Simulation summary

When the magnesium ditelluride (010) surface (Pnnm, #58) (thickness t = 17.6 Å) is calculated with TASK, the computed Eg (direct) is 1.455 eV.
We ran vdW-DF-cx on the AgF4La (101) surface (P4/mmm, #123) (thickness t = 9.9 Å) and found that its computed Eg (direct) is 2.938 eV.
We ran HSE06+D3(BJ) on a freestanding sheet of GaIn7S3Se5 (Pm, #6) (1-layer) and found that its computed Eg (direct) is 2.500 eV and its mh* (harmonic average over directions) is 4.352 m_e.
When the palladium monoselenide (101) surface (P42/mmc, #131) (thickness t = 6.3 Å) is calculated with HSE, the computed Eg (direct) is 1.002 eV.
We ran HSE on the (010) surface of Pb3CdSeTe3 (Cm) (11.0 Å film) and found that its computed Eg (direct) is 1.184 eV.
We ran vdW-DF-cx on the (010) surface of Sc2Te3 (Immm) (11.5 Å film) and found that its computed Eg (direct) is 0.661 eV.
We ran HSE on the (010) surface of RbCl2F (Cm) (6.9 Å film) and found that its computed Eg (direct) is 4.264 eV.
We ran HSE on strontium orthovanadate (C2, #5) and found that its computed Eg (direct) is 5.466 eV. Experimentally, Sr3V2O8 (R-3m) has a band gap of 3.45 eV (powder, 295 K, UV-visible diffuse reflectance).
When Al2GeS (I-42d) is calculated with WC, the computed Eg (direct) is 1.451 eV.
When the Al2BP3 (100) surface (Imm2, #44) (thickness t = 3.6 Å) is calculated with HSE, the computed Eg (direct) is 2.724 eV.
When a sheet of CaFAt (P4/nmm) (1 layer) is calculated with HSE06+D3, the computed Eg (direct) is 4.511 eV.
When a sheet of Sn2PtS6 (C2/m) (1 layer) is calculated with r2SCAN+D3(BJ)-ATM, the computed Eg (direct) is 2.233 eV.
When the Mg2P4SiSn (100) surface (I-4, #82) (thickness t = 5.8 Å) is calculated with N12-SX, the computed Eg (direct) is 1.867 eV.
We ran r²SCAN on a freestanding sheet of HfS2Se2Ti (Pm, #6) (1-layer) and found that its computed Eg (direct) is 0.378 eV.
We ran HISS+SOC on I5Na4Rb (C2/m, #12) and found that its computed Eg (direct) is 4.589 eV.
When Br4ITl5 (C2/m, #12) is calculated with GW (G₀W₀@r2SCAN), the computed Eg (direct) is 3.491 eV.